Calculated properties

LAK run on monoclinic La2LuAlO6 in C2/m finished: volume = 13.1 Å³ per atom
PBE+U run on CsMnInF6 in Imma finished: net magnetic moment μ = 0.00 Bohr magnetons per atom
LDA+SOC run on beta-mercury finished: electronic DOS in a window of about ±0.2 eV centered on the Fermi energy = 0.238 states/eV per atom, mean Fermi velocity ⟨vF⟩ = 11.35 10⁵ m/s
WC run on AlInN2 in R-3m (remark: doubtful) finished: effective mass of electrons = 0.19 m₀
revPBE+D3 run on rhombohedral Bi2Sb2S3Se3 in R3m, under uniaxial strain of +1.5% in the [1-100] direction, other dimensions fixed finished: ΔE vs. the undeformed cell = 1.724 meV/atom, σ (uniaxial, tension positive) = 1.343 GPa
DFT (PBE) run on BaBi2Te4, two-dimensional (2D) nanosheet finished: E_vac − E_VBM = 5.71 eV
DFT (PBEsol) run on tetragonal Au2ZnGeS4 in I-42m finished: volume = 20.9 Å³ per atom
DFT (PBEsol) run on rhombohedral InAlB2N4 in R3m (remark: without LO-TO splitting) finished: ω_max(Γ) = 1204 cm⁻¹
DFT (LDA) run on wurtzite indium antimonide, +3% (11-20) biaxial strain finished: ΔE vs. the undeformed cell = 16.13 meV/atom, mean in-plane normal stress in the tension-positive convention = 2.521 GPa
DFT (r2SCAN) run on monoclinic In4AlPAs4 in Cm, -1% (010) biaxial strain finished: lattice constant a = 13.88 angstrom, cell parameter along the b axis = 4.246 angstrom, c = 10.26 angstrom, density = 5.159 g/cm³, mean nearest-neighbour (NN) spacing = 2.536 angstrom, shortest As–neighbor distance in the first coordination shell = 2.444 angstrom
DFT (PBEsol) run on monoclinic Mg3HgO4 in Cm finished: formation enthalpy = -2.06 eV atom⁻¹
MACE-MPA-0 (machine-learned potential) run on monoclinic Cd3ZnO4 in C2/m finished: formation enthalpy = -1.19 eV atom⁻¹
PET-MAD-S 1.6 (machine-learned potential) run on tetragonal Cs2BrI in P4/mmm finished: volume = 44.6 Å³ per atom
DFT (PBEsol) run on ThSbTe in P4/nmm, +2% biaxial strain in the (100) plane, other dimensions held (remark: doubtful) finished: electronic DOS in a window of about ±0.2 eV centered on the Fermi energy = 0.505 states/eV per atom
PET-OMat-S (machine-learned potential) run on HfV3O8 in Pm (remark: without LO-TO splitting) finished: ω_max(Γ) = 956 cm⁻¹
DFT (PBE) run on thortveitite-type cadmium pyroarsenate in C2/m, -0.75% (001) biaxial strain (remark: doubtful: the differences between the cells may be largely numerical noise or rounding) finished: effective mass of electrons = 0.27 m₀
DFT (PBEsol) run on hexagonal AgSn in P63/mmc finished: volume = 22.5 Å³ per atom
DFT (LDA) run on hexagonal RuCu in P-6m2 finished: ρλ figure of merit for basal-plane transport = 4.126 10⁻¹⁶ Ω m², product of resistivity and electron mean free path along the c direction = 5.960 10⁻¹⁶ Ω m²
DFT (PBE) run on GeSiO4 in I41md finished: volume = 8.9 Å³ per atom
HSE06@PBE run on rhombohedral indium oxide in R3m finished: computed band-gap energy = 1.83 eV [lab value: In2O3 (cubic bixbyite, Ia-3): band gap = 2.9 eV]
DFT (PBE) run on tetragonal Pd5B in I4/mmm, uniaxial strain ∥ [110]: +1.2% finished: lattice constant a = 3.134 angstrom, c = 17.53 angstrom, density = 10.47 g/cm³, mean nearest-neighbour (NN) spacing = 2.260 angstrom, shortest B–neighbor distance in the first coordination shell = 1.970 angstrom, maximum distance from B to its first-shell neighbors = 2.228 angstrom
HSE03 run on trigonal Cu2InGaO4 in P-3m1, +2.4% biaxial strain parallel to (10-10), zero out-of-plane strain finished: computed smallest direct gap = 2.203 eV
DFT (LDA) run on orthorhombic SnSiO4 in Cmmm finished: volume = 9.8 Å³ per atom
DFT (PBE) run on TaSbO5 in I4mm finished: effective mass of electrons = 0.90 m₀
r2SCAN+D3(BJ) run on rhombohedral Ga3AlSb4 in R3m, uniaxial strain ∥ [0001]: -2% finished: volume = 28.2 Å³ per atom
PBE+D3(BJ) run on monoclinic TiReS2Se2 in Pm, +2% (001) biaxial strain finished: electronic DOS in a window of about ±0.4 eV centered on the Fermi energy = 0.513 states/eV per atom, ΔE vs. the undeformed cell = 6.486 meV/atom, mean in-plane normal stress in the tension-positive convention = 2.875 GPa
PW91 run on Zn4TeSe2S in P-42m finished: formation enthalpy = -0.58 eV atom⁻¹
DFT (PBE) run on tetragonal SnSi3 in P-4m2, +2% biaxial strain parallel to (110), zero out-of-plane strain finished: computed band-gap energy = 0.21 eV
DFT (r2SCAN) run on tetragonal YAlN2 in P4/mmm finished: effective mass of electrons = 0.13 m₀
PET-OMAD-S (machine-learned potential) run on monoclinic Sc2InAlN4 in P2/m, -1% (010) biaxial strain finished: volume = 10.7 Å³ per atom
PET-OMat-S (machine-learned potential) run on tetragonal KIrMnAs2 in I-4m2 finished: formation enthalpy = -0.41 eV atom⁻¹
DFT (PBE) run on rhombohedral In4Al3GaSe12 in R3 finished: volume = 23.9 Å³ per atom